According to PBE linear response, Monte Carlo, full-Heusler PbMnRh2 (transition: Curie) has a T_C (linear response) of 410 K. In experiments on PbMnRh2 (Fm-3m), the Curie temperature is 338 K (L2_1).

According to GW (G₀W₀@r2SCAN), TaAcMgRaO6 in P4_2/mmc, tetragonal (start: r²SCAN) has a calculated E_g of 5.78 eV.

At the r2SCAN+rVV10 level, Cs3AuO (cesium auride oxide) in P6_3/mmc, hexagonal shows a volume per atom of 35.6 Å3/atom. In experiments on it, the volume is 37.49 Å³/atom (diffraction).

At the r2SCAN level, Rb2PaF7 (rubidium protactinium fluoride) in C2/c, monoclinic shows a total magnetic moment per atom of 0.00 μ_B/atom.